| crystal | symmetry | case | functional | remark | calculated band-gap energy [eV] | experiment |
|---|---|---|---|---|---|---|
| GePtZr | #216 | at a pressure of 6 GPa | LDA | - | 1.3 | - |
| SnTe (stannous telluride) | #166 | - | HISS | - | 0.0 | SnTe (rock-salt, Fm-3m): band gap 0.3 eV (0 K, direct) |
| AgCoCuTi | #99 | at a pressure of 6 GPa | HSEsol | - | 0.0 | - |
| S2Se4TiZr2 | #164 | - | r2SCAN+D3(BJ) | doubtful: the gap is so narrow that the bands may be crossed or inverted | 0.1 | - |
| bismuthinite (bismuth sulphide) | #62 | +1.5% biaxial strain in (100), no Poisson relaxation | GW (G0W0 from r2SCAN) | - | 1.9 | unstrained Bi2S3 (orthorhombic, Pnma): band gap 1.3 eV |
| S5Ta2 | #15 | - | PBEsol | - | 0.3 | - |
| CGa2NTa4 | #164 | same cell size and shape as Ta4Al2CN | HSE06 | - | 0.0 | - |
| CoCrFe4 | #216 | same cell size and shape as CrFe4Pd | PBEsol+DMFT | - | 0.0 | - |
| Zn4Te3Se | P-43m | - | HSE06 | - | 2.0 | - |
| W2MoRu | Fm-3m | on the lattice of Nb2MoRu | HSE06 | - | 0.0 | - |
| CdSeTeZn | #156 | - | revM06 | - | 2.5 | - |
| ordered Ga0.25Al0.75N | #160 | - | GW (G0W0 from PBE) | - | 4.1 | Ga0.25Al0.75N (alloy, wurtzite, P63mc): band gap 5.25 eV (film, 300 K, deep-UV photoluminescence) |
| Al3N2P | #156 | - | revTPSS | - | 0.0 | - |
| SiO2 (silicon(IV) oxide) | #72 | at a pressure of 6 GPa | r2SCAN+D3(BJ) | - | 5.9 | SiO2 (phase not stated) at ambient pressure: band gap 9.0 eV (indirect) |
| BaGe2O5 (barium digermanate) | #15 | - | optB88-vdW | - | 2.1 | - |
| TlBiS2 (thallium bismuth disulfide) | #166 | at a pressure of 2 GPa | WC | - | 0.2 | TlBiS2 (R-3m) at ambient pressure: band gap 0.4 eV |
| MgO (magnesium monoxide) | - | +3.6% biaxial strain in (110), no Poisson relaxation | HSE06 | - | 5.7 | unstrained MgO (Fm-3m): band gap 7.8 eV |
| Ca2FN2 | #15 | +1% isotropic strain within the (001) plane | optB86b-vdW | - | 0.0 | - |
| As2BaNi2 | #12 | - | HSE06 | - | 0.0 | band gap 0 eV (a metal, no gap) |
| Ba4Ag | Pm-3m | - | WC | - | 0.0 | - |
| HfO4Pb | #65 | - | DSH | - | 3.2 | - |
| BaBr6NiZn | #149 | - | HSE06 | - | 3.7 | - |
| KMg4Sb3 | #166 | +3% isotropic strain within the (0001) plane | GW (G0W0 from r2SCAN) | - | 1.5 | - |
| Sr2Zn2OSe2F2 | I4/mmm | - | r²SCAN | - | 2.8 | - |
| CsRbCd2P2 | P4mm | - | PBEsol0+SOC | - | 1.8 | - |
| K4Na2PSb | #187 | - | HSE06 | - | 0.8 | - |
| BaGe6Pt2Sr | #38 | [001] axis strained uniaxially by -1% | optB86b-vdW | - | 0.0 | - |
| Al4As3GaN2 | #160 | +1.5% biaxial strain in (0001), no Poisson relaxation | HSE06 | - | 0.0 | - |
| AlAu | #187 | - | rev-vdW-DF2 | - | 0.0 | AlAu (phase not stated): band gap 0 eV (metallic, no gap) |
| La3YO | Pm-3m | at 1.5 GPa | SCAN+rVV10 | - | 0.0 | - |
| AgAuCl4 (silver tetrachloroaurate) | #15 | -2% isotropic strain within the (001) plane | HSE06+D3(BJ) | - | 1.9 | - |
| Hg2S3TeZn2 | #8 | - | TPSSh | - | 0.3 | - |